Measurements on Cu2CdGeS4 (Pmn21) find a band gap of 2.04 eV (powder, external quantum efficiency edge). Calculations on wurtzite-stannite Cu2CdGeS4 with DD-RSH-CAM with spin-orbit coupling yield a theoretical electronic band gap of 2.2 eV.